Computed values

formula & symmetry & system & method & result & lab value \\
\hline
KTaWO$_6$ & P3, #143 & - & r²SCANh & ion-clamped dielectric constant 3.34; minimum optical phonon frequency at q = 0 103 cm⁻¹; wavenumber of the highest vibrational mode at the Brillouin zone center with TO–LO splitting 871 cm⁻¹ & - \\
GeS$_2$ & C2/c, #15 & - & DD-RSH-CAM with spin-orbit coupling & calculated VBM–CBM gap 3.4 eV & GeS2 (amorphous): optical gap 3.07 eV \\
TlBaAlTa$_2$Si$_2$O$_{12}$ & P2$_1$2$_1$2$_1$, #19 & - & HSE06 & calculated E$_g$^dir 5.49 eV; bandgap calculated with spin–orbit coupling (SOC) 5.33 eV & - \\
bcc SF6 & Im-3m & - & r²SCAN+rVV10 & calculated VBM–CBM gap 7.2 eV & - \\
PbLaBi$_3$Nb$_2$O$_{11}$Te & P2$_1$/m, #11 & - & Meep, on r²SCAN & wire-grid extinction ratio (ER) at λ = 248 nm 37.9 dB; wire-grid transmission for the passed polarisation at 248 nm 44 % & - \\
RhPS & P2$_1$3, #198 & - & r²SCAN+rVV10 & total magnetic moment per atom 0.0 Bohr magnetons per atom & - \\
Ag3Ge5P6 & I-43m & - & r²SCAN+rVV10 & volume 20 Å^3/atom & volume 19.64 Å³/atom (diffraction) \\
Co20Ga3B6 & Fm-3m & - & r²SCAN & largest atomic magnetic moment 1.56 Bohr magnetons; volume magnetization μ$_{0M}$ 0.97 T; Fermi-level spin polarization magnitude 48 %; magnetic energy difference ΔE = E$_{other}$ − E$_{FM}$ (lowest-energy other order) 52 meV per magnetic atom & - \\
ZrMo$_2$O$_8$ & P$\bar{3}$m1, #164 & - & r²SCAN+rVV10 & total magnetic moment per atom 0.0 Bohr magnetons per atom & - \\
Ag$_2$Mg$_2$Fe(AsO$_4$)$_3$ & C2/c, #15 & temperature: 300 & Boltzmann equation in r²SCAN+U & mean relative phonon linewidth at room temperature (r2SCAN+U) 2.5 %; proportion of κ$_{lat}$ due to intermode phonon tunnelling at room temperature (Boltzmann transport, r²SCAN+U) 30.55 % & - \\
RhGa$_5$ & I4/mcm, #140 & - & r²SCAN & shear modulus 32 GPa; modulus of elasticity 88 GPa & - \\
Pd$_8$Pt$_2$Ga & C2/m, #12 & (112) slab & r²SCAN & surface energy 1.5 J m-2 & - \\
Na$_3$AgCu$_4$O$_8$ & C2/m, #12 & - & r²SCAN+U & density 5.04 g/cc; decomposition energy ΔE$_d$ (compound minus competing phases) 22 meV/atom & - \\
FeGaF5 & C2/m & - & r²SCAN+U & total magnetic moment per atom 0.0 Bohr magnetons per atom & - \\
TiTaRe$_2$ & R$\bar{3}$m, #166 & (11$\bar{2}$6) slab & r²SCAN & workfunction 4.0 eV & - \\
MgN$_2$ & R$\bar{3}$m, #166 & - & vdW-DF3-opt2 & volume 10 Å^3/atom & - \\